Computed values

| Formula | Space group | System | lab value | Theory | Remark | Cell volume per atom [Å³/atom] |
|---|---|---|---|---|---|---|
| Pt4S3Se3Te2 | Pm | under uniaxial strain of -0.8% in the [010] direction | - | PET-OMat-S (machine-learned potential) | doubtful: it relaxed to a cell whose proportions differ from the given one's by over 8% | 24 |
| 4H-Ge | - | biaxial ε∥ = -3%, (10-10) plane | unstrained Ge (Fd-3m): volume 22.63 Å³/atom (diffraction) | Tersoff (force field) | - | 22 |
| ZrWC2 | P-6m2 | - | - | SevenNet-l3i5 (machine-learned potential) | - | 12 |
| fluorite-type Al2Cu | Fm-3m | - | Al2Cu (I4/mcm): volume 14.96 Å³/atom (diffraction) | GGA-PBEsol | - | 16 |
| Bi | Pm-3m | under an applied pressure of 10 GPa | Bi (R-3m) at ambient pressure: volume 35.38 Å³/atom (diffraction) | GGA-PBE | - | 30 |
| IrPt7Si8 | Pm | biaxial ε∥ = -3%, (100) plane | - | MACE-MPA-0 (machine-learned potential) | - | 15 |
| Bi8Te9 | R-3m | biaxial ε∥ = -2%, (0001) plane | unstrained Bi8Te9 (R-3m): volume 34.02 Å³/atom (diffraction) | r2SCAN+D3(BJ) | - | 34 |
| CuCl | I41/amd | +0.8% uniaxial strain along [100] | unstrained CuCl (P63mc): volume 21.25 Å³/atom (diffraction) | PET-MAD-S 1.6 (machine-learned potential) | - | 21 |
| CdI2-type HfS2 | - | - | - | PBE+D3(BJ) | - | 22 |
| In6GaAlN8 | Pm | - | - | PET-OMAD-S (machine-learned potential) | - | 14 |
| Cu2GaAlO4 | P-3m1 | - | - | SevenNet-0 (machine-learned potential) | - | 11 |
| alpha-LiAlO2 | R-3m | +2% biaxial strain in the (0001) plane | unstrained LiAlO2 (P41212): volume 10.43 Å³/atom (345 K, diffraction) | PBE+D3(BJ) | - | 8 |